First-principles data

Calculations on wurtzite InSb (space group No. 186) (+1.5% axial strain in the [0001] direction) with HSE06 hybrid DFT yield an average volume per atom of 35.3 Å³ per atom. Experiment gives unstrained InSb (F-43m) a volume of 34.12 Å³/atom (diffraction). With BEEF-vdW, we obtain for BaAu₂O₄ (space group No. 88) a computed direct gap E_g,dir of 1.463 eV. Calculations on HfSn₂S₃Se₃ (space group No. 146) with DFT-LDA (remark: doubtful: the gap is so narrow that the bands may be inverted) yield a harmonic average of the effective mass of holes over crystal directions of 0.482 m₀. With HSE06 hybrid DFT, we obtain for HfZrSe₂Te₂ (space group No. 156) (remark: doubtful) a computed band gap E_g of 0.23 eV. Calculations on TaAu₃ (space group No. 194) (keeping the TaRh₃ lattice) with M11-L yield a computed band gap E_g of 0.00 eV. With r2SCAN meta-GGA, we obtain for Sn₂SeS₃ (space group No. 5) an avg. distance from Se to its 2 NNs of 2.534 Å and an avg. distance from S to its 2 NNs of 2.415 Å. Calculations on Zn₄S₃Te (space group No. 160) with PBE0 yield an average volume per atom of 22.0 Å³ per atom. Calculations on GaBAs2 (space group R3m) (at 5 GPa) with DFT (PBEsol) (remark: without LO-TO splitting) yield a highest-frequency Γ mode without LO–TO splitting of 666 cm-1. Calculations on C₆N₆O₃ (space group No. 176) (at p = 4 GPa) with HSE06+D3(BJ) yield an average volume per atom of 11.0 Å³ per atom. Calculations on MoAs (space group No. 187) with rMS-RPBEl yield a ρλ perpendicular to the c-axis of 13.75 10⁻¹⁶ Ω m² and a c-axis resistivity–mean free path product of 10.74 10⁻¹⁶ Ω m². Calculations on Bi₃AsSe₆ (space group No. 160) (ε_biax = +2% in the (0001) plane) with SevenNet-0+D3(BJ) (machine-learned potential) yield an energy difference ΔE with respect to the unstrained lattice of 4.370 meV atom⁻¹ and an average in-plane stress (σ_xx + σ_yy)/2 (tensile > 0) of 1.297 GPa. With rev-vdW-DF2, we obtain for Ba₂IrZnN (space group No. 123) an average volume per atom of 25.7 Å³ per atom. Calculations on Ba2SiS2Se2 (space group P21/m) with r2SCAN meta-GGA (remark: doubtful) yield a harmonic average of the effective mass of holes over crystal directions of 1.139 m₀. Calculations on Mg3Te2Se (space group Immm) with HSE06 hybrid DFT yield a computed band gap E_g of 1.11 eV. Calculations on Mg₅S₄Se (space group No. 160) with HISS yield a computed band gap E_g of 4.24 eV. Calculations on Sc₂TiO (space group No. 194) with PBEsol+DMFT yield a max. long-lived d moment (PM state) of 0.198 μB, a largest instantaneous d-shell magnetic moment of 1.679 μB and a mass enhancement m*/m of 1.113. Calculations on PbSi₃ (space group No. 156) with HSE06 hybrid DFT yield an electronic DOS in a window of about ±0.2 eV centered on the Fermi energy of 0.067 states/eV per atom. Calculations on Sr₅CaO₆ (space group No. 12) with DFT-LDA (remark: doubtful: it includes the strain energy of another functional's geometry) yield a formation energy from the elements of -3.14 eV/atom. Calculations on BaYAgSTeSe (space group Cmc21) with PET-OMAD-S (machine-learned potential) yield a G_H of 27.15 GPa, a VRH-averaged elastic modulus E of 68.21 GPa, an ω_max(Γ) of the simulation cell of 249.1 cm-1, an E_mix (ref. BaYAgSSe₂ and BaYAgSTe₂, both Cmcm) of 5.752 meV atom⁻¹, a ν_H of 0.256 and a polycrystalline longitudinal elastic wave velocity v_l of 3.722 km/s. With r2SCAN meta-GGA, we obtain for Cs2FeCdC6N6 (space group Fm-3m) (at 4 GPa) an average volume per atom of 18.1 Å³ per atom. With PBEsol+DMFT, we obtain for FeCo₃Ni₂Zn₂N₂ (space group No. 69) a max. long-lived d moment (PM state) of 1.927 μB and a largest instantaneous d-shell magnetic moment of 2.353 μB. With DFT (PBEsol), we obtain for Mn₂GaGe (space group No. 107) a lowest Γ-point phonon frequency excluding acoustic modes (imaginary reported as negative) of 105.7 cm-1. With r²SCAN+rVV10, we obtain for CdMg₄S₂Se₃ (space group No. 160) an average volume per atom of 25.1 Å³ per atom. Calculations on MgIn₃ (space group No. 139) with WC yield an electronic DOS in a window of about ±0.2 eV centered on the Fermi energy of 0.403 states/eV per atom and an average electron speed at the Fermi level of 12.17 10⁵ m/s.